According to r2SCAN, SnGe3 (R-3) has an average volume per atom of 24 A^3/atom.
According to HSE06, the (100) surface of tetragonal LaPt3Sb (I4mm) (12.5 Å film) has a work function φ of 3.8 eV.
According to HSE06, the (010) surface of ScZrGa4 (Imm2) (9.8 Å film) (remark: doubtful: it includes the strain energy of another functional's geometry) has an E_surf of 1.6 J m-2.
According to HSE06, a (11-20) surface slab of Mg4Pt2GaGe (about 11 Å thick (on the ordered crystal's own axes), with Hg for the outermost Mg) has a calculated energy gap of 0.0 eV.
At the LDA level, C(S) in kesterite-type CZTS (1 in 16) (remark: doubtful: it includes the strain energy of another functional's geometry) shows a substitutional energy of 4.5 eV.
At the HSE06 level, a neutral Rh vacancy in Sr6RhPt (P-31c) (32-atom cell, from the pure elements) (remark: doubtful: it includes the strain energy of another functional's geometry) shows an energy of formation of 0.8 eV.
At the PET-OMAD-S (machine-learned potential) level, neutral Vac(Pd) in orthorhombic Sr2Pd4Zn5 (Fmmm) (33-atom cell, from the pure elements) shows an energy of formation of 1.6 eV.
Experimentally, NaAsS2 (P21/c) has a band gap of 2.23 eV. According to HSE06, monoclinic NaAsS2 (Cc) has a calculated max. energy gap near EF of 2.346 eV and a calculated energy gap between occupied and unoccupied states of 2.346 eV.
According to HSE06, the (110) surface of BaSr2Zn (P4/mmm) (8.4 Å film) (remark: doubtful: it includes the strain energy of another functional's geometry) has an E_surf of 0.4 J m-2.
At the rVV10 level, a two-dimensional crystal of rhombohedral AcFBrI (R3m) (1 layer) shows a reciprocal of the direction-averaged inverse hole effective mass of 0.682 m₀.
At the r2SCAN level, neutral Vac(Fe) in hexagonal Zr2Fe3Rh (P6_3/mmc) (36-atom cell) (remark: doubtful) shows a near-Fermi-level density of states (DOS, window half-width ≈ 0.4 eV) of 0.862 states/eV per atom, a spin polarization around the Fermi energy of 7.74 %, a net spin magnetisation per cell of 9.069 μB and a maximum local spin moment of 2.743 μB.
According to HSE06, the (311) surface of L1₂-ordered Pt3Ag (7.1 Å film) has a calculated energy gap of 0.0 eV.